| Compound | Symmetry | System | Method | Remark | Result | experiment |
|---|---|---|---|---|---|---|
| layered perovskite distrontium ruthenate | I4/mmm, No. 139 | under biaxial strain of -1.5% in the (001) plane | DFT (PBEsol) | - | volume per atom 13.1 Å^3/atom | unstrained Sr2RuO4 (I4/mmm): volume = 13.63 Å³/atom (295 K, diffraction) |
| CdPbSe$_2$ | P4/mmm, No. 123 | at 1.5 GPa | DFT (PBE) | - | volume per atom 26.1 Å^3/atom | - |
| HfZrO4 | R-3m | on the lattice of HfTiO4 | TPSS | - | electron effective mass m* 0.76 m_e | - |
| NbTaO$_5$ | P2$_1$/m, No. 11 | (001) plane strained biaxially by -4.5%, remaining dimensions unchanged | DFT (PBE) | doubtful | hole conductivity effective mass (directional harmonic mean) 1.770 m_e | - |
| ZrTi5N6 | C2/m | +2.4% uniaxial strain along [010], other dimensions held | PET-OMAD-S (machine-learned potential) | - | E$_{strained}$ − E$_{unstrained}$ 7.266 meV atom⁻¹; uniaxial stress (tension positive) 9.718 GPa | - |
| InB$_3$Sb$_4$ | P-43m, No. 215 | - | DFT (PBEsol) | without LO-TO splitting | highest-frequency Γ mode without LO–TO splitting 523 cm-1 | - |
| MnTiSr$_2$O$_6$ | Fm-3m, No. 225 | +3.6% shear, axes [001] and [110] | DFT (LDA) | - | net magnetic moment μ 0.30 μB/atom | - |
| Ga$_3$SbAs$_2$ | P3m1, No. 156 | - | DFT (PBEsol) | - | formation enthalpy -0.22 eV per atom | - |
| 3C-silicon carbide | F-43m, No. 216 | +2.4% [001] uniaxial strain, lateral dimensions fixed | EDIP (force field) | - | E$_{strained}$ − E$_{unstrained}$ 7.182 meV atom⁻¹; uniaxial stress (tension positive) 9.099 GPa | - |
| CoTa | P-6m2, No. 187 | - | DFT (LDA) | - | net magnetic moment μ 0.21 μB/atom | - |
| Ga$_2$In$_6$Te$_7$S | Amm2, No. 38 | -2% [100] uniaxial strain | PET-OMat-S (machine-learned potential) | - | volume per atom 31.5 Å^3/atom | - |
| NbVO$_2$Se$_2$ | Cmmm, No. 65 | - | BLYP | - | calculated bandgap energy 0.00 eV | - |
| kalsilite (AlKSiO$_4$) | P6$_3$, No. 173 | - | DFT (PBEsol) | - | a-axis lattice constant 5.158 Å; c-axis length 8.807 Å; theoretical density 2.588 g/cm³; average nearest-neighbor distance 1.832 Å; min. K–1NN distance 2.930 Å; maximum distance from K to its first-shell neighbors 2.978 Å | a = 5.16, c = 8.703 Å (kalsilite, hexagonal), density = 2.61 g/cm³ (kalsilite) |
| gallium oxide | R-3, No. 148 | - | HSE06@PBE | - | calculated smallest valence-to-conduction band gap at the same k-point 4.583 eV | Ga2O3 (β, C2/m): smallest direct gap = 4.9 eV (ARPES) |
| titanium disulfide | - | sheet | PET-MAD-S 1.6 (machine-learned potential) | without LO-TO splitting | highest-frequency Γ mode without LO–TO splitting 402 cm-1 | - |
| SiO2 | P6422 | -3.6% biaxial strain in the (11-20) plane, other dimensions held | Vashishta (force field) | - | E$_{strained}$ − E$_{unstrained}$ 13.98 meV atom⁻¹; average of the two in-plane principal stresses (tension taken as positive) -5.049 GPa | - |
| Mg$_2$GeSnN$_4$ | Pc, No. 7 | under biaxial strain of +1% in the (001) plane | PBE+D3(BJ) | - | calculated bandgap energy 1.66 eV | - |
| ordered W$_{0.5}$Mo$_{0.5}$Te$_2$ | P-6m2, No. 187 | (0001) plane strained biaxially by +1.5%, remaining dimensions unchanged | rev-vdW-DF2 | - | hole conductivity effective mass (directional harmonic mean) 1.277 m_e; average of the two in-plane principal stresses (tension taken as positive) 2.233 GPa | - |
| AlBNP | P3m1, No. 156 | - | DFT (PBE) | - | bulk modulus 164 GPa | - |
| Ni2PAs | C2/m | - | DFT (r2SCAN) | - | electronic DOS in a window of about ±0.2 eV centered on the Fermi energy 0.400 states/eV per atom | - |
| Ca2Co3P4 | I4/mmm | - | DFT (PBE) | - | formation enthalpy -0.74 eV per atom | - |
| Co2NiPtGe2Si2 | Pmm2 | - | r2SCAN+rVV10 | - | largest atomic spin magnetic moment 0.704 μB | - |
| SnPb$_3$ | C2/m, No. 12 | - | PET-OMAD-S (machine-learned potential) | doubtful | bulk modulus 43 GPa | - |
| ordered Al$_{0.75}$Sc$_{0.25}$N | P-43m, No. 215 | - | DFT (PBE) | - | lowest q = 0 optical phonon frequency ν$_{opt}$ (minus sign if imaginary) 268.3 cm-1; mean electronic dielectric constant ε$_∞$ 5.381 | - |